{"formula": "(110)-oriented BaHg2 surface", "sg": "Imma, #74", "case": "8.6 Å film", "xc": "WC", "γ_surf [J m-2]": 1.11}
{"formula": "FeSi-type RuSi", "sg": "P213", "case": "Rh substituting for Ru, 1 in 16", "xc": "M08-SO", "remark": "doubtful", "theoretical largest spacing between adjacent energy levels near the Fermi level [eV]": 0.248, "theoretical energy gap between occupied and unoccupied states [eV]": 0.000, "M_tot per cell [μ_B]": 1, "measured": "undoped RuSi (P213): band gap 0.31 eV (activated resistivity)"}
{"formula": "(010)-oriented ScAgSnS3 surface", "sg": "Cmcm, #63", "case": "6.8 Å film", "xc": "PBEsol", "IP [eV]": 5.27}
{"formula": "(100)-oriented Rh4Co5 surface", "sg": "I4/mmm, #139", "case": "7.7 Å film", "xc": "HISS", "theoretical energy gap [eV]": 0.00}
{"formula": "CaTi2N3", "sg": "Immm, #71", "xc": "PBEsol", "Θ_D (elastic) [K]": 721.1}
{"formula": "(101)-oriented TiAu4 surface", "sg": "I4/m, #87", "case": "10.1 Å film", "xc": "PBEsol", "work function Φ [eV]": 5.15}
{"formula": "BaPt2P", "sg": "I41/amd, #141", "case": "substitutional Se impurity at the P site (SeP), 1 in 8", "xc": "r2SCAN", "lattice constant a [Å]": 5.243, "lattice parameter c [Å]": 15.37, "mean dopant-site bond length (CN = 4) [Å]": 2.509, "relative change in volume per atom [%]": 0.891}
{"formula": "CoPtNi3Al3", "sg": "P4mm", "case": "(110) surface, 6.0 Å film", "xc": "HSE06", "theoretical energy gap [eV]": 0.00}